Simulation summary

CaSnO3 in Pnma | HSE06 | calculated lowest direct bandgap: 4.28 eV | calculated Eg^SOC: 4.18 eV; vs expt.: optical gap 4.44 eV (perovskite)
SrMgCo(PO4)2 in P-1, #2 | r2SCAN+U | calculated lowest direct bandgap: 3.67 eV | calculated Eg^SOC: 3.66 eV
BaZrN2 in P4/nmm, #129 | r2SCANh | calculated lowest direct bandgap: 2.10 eV | calculated Eg^SOC: 2.05 eV | mass per unit volume: 5.86 g/cm³ | formation energy ΔEcp relative to the most competing phases: -139 meV/atom; vs expt.: smallest direct gap 1.99 eV (298 K, diffuse reflectance), band gap 1.97 eV (polycrystal, optical absorption edge)
Y3SbO6 in R3, #146 | HSEsol | calculated lowest direct bandgap: 3.63 eV | calculated Eg^SOC: 3.53 eV | mass per unit volume: 5.39 g/cm³ | formation energy ΔEcp relative to the most competing phases: 183 meV/atom
Zn2SnGeN4 in Pmn2_1, #31 | HSE06 | calculated lowest direct bandgap: 1.95 eV | calculated Eg^SOC: 1.95 eV
AgInTeSe in I2_12_12_1, #24 | HSE06 | calculated lowest direct bandgap: 0.92 eV | calculated Eg^SOC: 0.75 eV
Mg3HgTe4 in P-43m, #215 | HSE06 | calculated lowest direct bandgap: 1.98 eV | calculated Eg^SOC: 1.70 eV
Mg4Ti5NbO16 in P1, #1 | r2SCANh | calculated lowest direct bandgap: 1.33 eV | mass per unit volume: 3.96 g/cm³ | formation energy ΔEcp relative to the most competing phases: 61 meV/atom
La3CuSiSe7 in P6_3, #173 | HSE06 | calculated lowest direct bandgap: 2.51 eV | calculated Eg^SOC: 2.18 eV
La4Co3O9 in Pnma, #62 | HSE06 | calculated lowest direct bandgap: 3.11 eV
OsSi2 (osmium disilicide) in Cmce, #64 | HSE06 | calculated lowest direct bandgap: 1.56 eV
tetragonal TmAgTe2 | HSE06 (remark: 4f levels left out) | calculated lowest direct bandgap: 1.43 eV | calculated Eg^SOC: 1.36 eV
Ge4(CO3)Cl6·H2O in P21/m | HSE06 | calculated lowest direct bandgap: 4.42 eV
HgCd4Te5 in R3m | HSE06 | calculated lowest direct bandgap: 1.02 eV | calculated Eg^SOC: 0.72 eV; vs expt.: HgCd4Te5 (alloy, F-43m): band gap 1.05 eV (300 K, optical transmission)
Li2Si2O5 (lithium disilicate) in Ccc2, #37 | HSE06 | calculated lowest direct bandgap: 7.24 eV
BaCa2(CO3)2F2 in Cmcm | HSE06 | calculated lowest direct bandgap: 6.85 eV | calculated Eg^SOC: 6.78 eV
Cs3AuGe4 in Pmmn, #59 | HSE06 | calculated lowest direct bandgap: 1.42 eV
AgCdGaTe3 in Cc, #9 | HSE06 | calculated lowest direct bandgap: 1.10 eV | calculated Eg^SOC: 0.91 eV
wurtzite-stannite Cu2ZnGeS4 in Pmn21 | HSE06 | calculated lowest direct bandgap: 1.82 eV | calculated Eg^SOC: 1.82 eV; vs expt.: smallest direct gap 2.38 eV (300 K, electrolyte electroreflectance), band gap 2.07 eV (10 K, polarized absorption)
HoSeBr in Pmmn, #59 | HSE06+D3 (remark: 4f levels left out) | calculated lowest direct bandgap: 3.08 eV | calculated Eg^SOC: 2.94 eV
CaZrGeO5 in P-1, #2 | HSE06 | calculated lowest direct bandgap: 5.68 eV | calculated Eg^SOC: 5.67 eV
Pb2TiO4 in Pnma, #62 | HSE06 | calculated lowest direct bandgap: 3.96 eV | calculated Eg^SOC: 3.25 eV
LiCuIn2Te4 in I-4, #82 | HSEsol | calculated lowest direct bandgap: 1.59 eV | calculated Eg^SOC: 1.32 eV | mass per unit volume: 5.49 g/cm³ | formation energy ΔEcp relative to the most competing phases: 5 meV/atom
Ca2Cl3F in C2/m, #12 | HSE06 | calculated lowest direct bandgap: 6.48 eV
B1 magnesium selenide | HSE06 | calculated lowest direct bandgap: 3.55 eV; vs expt.: MgSe (zinc blende, F-43m): band gap 4.05 eV (300 K)
Ca4N2S in Pnma, #62 | HSE06 | calculated lowest direct bandgap: 3.01 eV
SrAg2SiS4 in I222, #23 | HSE06 | calculated lowest direct bandgap: 2.14 eV
Cd2B2O5 in P-1 | HSE06 | calculated lowest direct bandgap: 4.38 eV
scheelite-type SrZnF4 | HSE06 | calculated lowest direct bandgap: 7.61 eV
Ca2PtO4 in Cmmm, #65 | HSE06 | calculated lowest direct bandgap: 3.48 eV | mass per unit volume: 5.60 g/cm³ | formation energy ΔEcp relative to the most competing phases: -17 meV/atom
Sm3Au3Sb4 in I-43d | r2SCANh (remark: 4f levels left out) | calculated lowest direct bandgap: 1.20 eV | calculated Eg^SOC: 0.96 eV
In24ReAs7Se24 in P1 | HSE06 | calculated lowest direct bandgap: 0.95 eV